First-principles data

According to DFT-r2SCAN, GeIrO₄ [P2/c, No. 13] has a largest atomic moment of 0.37 μB, a magnetisation of 0.00 T and a lead of parallel spins over the best other order of -19 meV per magnetic atom.
At the DFT-r2SCAN level, Mn2CoZn [P4/mmm] shows a largest atomic moment of 3.58 μB, a magnetisation of 1.94 T, a size of the spin polarisation at Fermi level of 28 % and a lead of parallel spins over the best other order of 42 meV per magnetic atom.
According to r2SCAN+U, IrTiMnO₆ [P2₁/c, No. 14] (remark: the magnetic order is undecided) has a largest atomic moment of 2.84 μB, a magnetisation of 0.00 T, a size of the spin polarisation at Fermi level of 8 % and a lead of parallel spins over the best other order of -8 meV per magnetic atom.
At the r2SCAN+U level, La2NiMnO6 [P321] shows a largest atomic moment of 2.56 μB, a magnetisation of 0.00 T and a lead of parallel spins over the best other order of -46.8 meV per magnetic atom. Measurements on La2NiMnO6 (P21/c) find a saturation moment per atom of 0.439 μB (polycrystal, 5 K, magnetization up to 5 T). Measurements on La2NiMnO6 (double perovskite) find an ordered moment of 3 μB (ceramic, for Mn, neutron diffraction).
At the r2SCAN+U level, CuO2 [C2/c] shows a largest atomic moment of 0.58 μB, a magnetisation of 0.00 T and a lead of parallel spins over the best other order of -42 meV per magnetic atom.
At the r2SCAN+rVV10 level, MoZrAlS₅ [Pca2₁, No. 29] shows a largest atomic moment of 1.68 μB, a magnetisation of 0.00 T and a lead of parallel spins over the best other order of -141 meV per magnetic atom.
According to DFT-r2SCAN, Al₂Fe₂₁B₆ [Fm3̄m, No. 225] has a largest atomic moment of 3.05 μB, a magnetisation of 1.91 T, a size of the spin polarisation at Fermi level of 28 % and a lead of parallel spins over the best other order of 47 meV per magnetic atom.
At the DFT-r2SCAN level, SnCo₃Si [Pmc2₁, No. 26] (remark: the magnetic order is undecided) shows a largest atomic moment of 1.73 μB, a magnetisation of 0.49 T, a size of the spin polarisation at Fermi level of 16 % and a lead of parallel spins over the best other order of 1 meV per magnetic atom.